Simulation summary

Ga$_4$TeSe$_2$S (P3m1), P3m1 ordering, 12% unlike pairs by PBE+D3(BJ) => calculated band gap 0.40 eV
Co$_2$Pt$_3$PdNi$_2$ (Pmm2), -1% (100) biaxial strain by EAM (force field) => energy relative to the unstrained cell 1.409 meV/atom, mean in-plane stress, positive in tension -1.806 GPa
LuWAs$_3$ (R-3c), P = 2 GPa by GGA-PBEsol => change in volume -1.935 %
CdF$_2$, 2D form, biaxial strain ε$_∥$ = +1% by GGA-PBE => energy relative to the unstrained cell 1.155 meV/atom, mean in-plane stress, positive in tension 0.578 N/m
wurtzite CdS, +6.75% [0001]/[1-100] shear strain by CHGNet 0.3.0 (machine-learned potential) (remark: without LO-TO splitting) => top optical phonon 271 cm⁻¹ [expt.: CdS (F-43m): highest zone-centre phonon = 246 cm⁻¹ (film, 4.1 nm, 100 K, in situ resonant Raman)]
ZrWO$_5$ (C2), Amm2-ordered by GGA-PBEsol (remark: doubtful: the gap is so narrow that the bands may be crossed or inverted) => calculated band gap 0.07 eV
Ti3NiSi4 (Pmc21), +1% biaxial strain in the (001) plane by PET-MAD-S 1.6 (machine-learned potential) => volume 14.3 Å³ per atom
SiO$_2$ (Ima2) by non-SCC DFTB (tight binding) => volume 16.8 Å³ per atom [expt.: SiO2 (P3221): volume = 12.58 Å³/atom (298 K, diffraction)]
Ga$_4$PAs$_3$ (Amm2), -3% (001) biaxial strain by r²SCAN => lattice constant a 3.851 Å, lattice constant b 7.700 Å, lattice constant c 11.50 Å, density 5.207 g/cm³, mean distance to the nearest neighbour 2.382 Å, shortest distance from P to its first shell of neighbours 2.357 Å
wurtzite BP (P63mc), -1% biaxial strain in the (0001) plane by r²SCAN (remark: without LO-TO splitting) => top optical phonon 837 cm⁻¹ [expt.: unstrained BP (zinc blende, F-43m): highest zone-centre phonon = 794 cm⁻¹ (300 K, Raman scattering)]
V$_2$O$_2$Se (I4/mmm) by MACE-MPA-0 (machine-learned potential) => shear modulus (Hill average) 70.87 GPa, Young's modulus (Hill average) 183.0 GPa, elastic constant C11 214.5 GPa, elastic constant C12 115.2 GPa, elastic constant C13 83.32 GPa, elastic constant C33 332.8 GPa
WSe$_2$, 2D form by PBE0@PBE => electron affinity 3.03 eV